α-hexaboron monoxide by DFT (r2SCAN) → volume per atom 7.3 Å³/atom [experiment: volume = 7.34 Å³/atom (diffraction)]
scheelite lithium yttrium tetrafluoride by DFT-LDA → longitudinal acoustic velocity (v_L) 5.79 km s⁻¹, shear wave velocity 2.82 km s⁻¹, Θ_D 417 K
B20Eu9MgO41S2 (P63/m) by DFT-LDA → ΔE_f -3.00 eV per atom
Ru2Si3 (diruthenium trisilicide) (Pbcn) by hybrid DFT (HSE06) → cell parameter a 11.012 angstrom, lattice parameter b 8.904 angstrom, c 5.510 angstrom [experiment: a = 10.991, b = 8.905, c = 5.495 Å (diffraction, on the paper's own axes)]
D022 vanadium trialuminide by SCAN → cell parameter a 3.746 angstrom, c 8.241 angstrom [experiment: a = 3.78, c = 8.322 Å (tetragonal)]
stannite copper cobalt tin sulphide, at the r²SCAN equilibrium geometry by TASK → computed energy gap 0.77 eV
Heusler GaNbNi2 by PET-OMat (a learned potential that was trained on PBE), at its own relaxed structure and not DFT's → volume per atom 13.4 Å³/atom
PtS (platinous sulfide) (P42/mmc), at the r²SCAN equilibrium geometry by DD-r²SCANH with spin-orbit coupling → computed smallest direct gap 1.26 eV [experiment: band gap = 1.4 eV (powder, diffuse reflectance)]